GFN1-xTB (tight binding) predicts that β-tin germanium [I4₁/amd] has a density of states within about 0.2 eV of the Fermi level of 0.400 states/eV per atom, a mean Fermi velocity of 12.64 10⁵ m/s and an energy relative to the P63/mmc structure of 454.0 meV/atom.
DFT-r2SCAN gives orthorhombic TaNbO₅ [Pmn2₁] (+3% axial strain in the [001] direction) a longest distance from O to its first shell of neighbours of 2.305 Å and a mean transverse strain of -0.989 %.
DFT-PBEsol gives alpha-BiBO [C2] (biaxially strained by +1.5% in the (100) plane) (remark: doubtful) a hole mass (harmonic mean over directions) of 1.614 m_e.
HSE06@PBE gives HfZr3O8 [P-4m2] (-1.5% biaxial strain in the (001) plane) a calculated smallest direct gap of 6.268 eV.
PET-OMat-S (machine-learned potential) predicts that orthorhombic CoNiSi₂ [Pmc2₁] has an energy of formation of -0.5 eV per atom.
PET-MAD-S 1.6 (machine-learned potential) gives cubic zirconium dialuminide [Fd-3m] a volume of 17 Å³ per atom.
RPBE predicts that trigonal niobium subcarbide [P-3m1] has a density of states within about 0.2 eV of the Fermi level of 0.462 states/eV per atom and a mean Fermi velocity of 3.023 10⁵ m/s.
PET-OMAD-S (machine-learned potential) predicts that trigonal Al₂NP [P3m1] has an energy of formation of -0.7 eV per atom.
PET-OMat-S (machine-learned potential) gives PtGaAl [R-3m] an energy of formation of -0.7 eV per atom.
DFT-PBEsol gives a sheet of Hf₂S₃Se an ionization potential of 5.9 eV.
In the lab, SnP3 (R-3m) at ambient pressure shows a volume of 20.65 Å³/atom (diffraction). PET-MAD-S 1.6 (machine-learned potential) gives rhombohedral tin triphosphide [R-3m] (under 4 GPa) a volume of 19 Å³ per atom.
DFT-PBEsol gives tetragonal Ti₂CN [P4/mmm] an energy of formation of -1.5 eV per atom.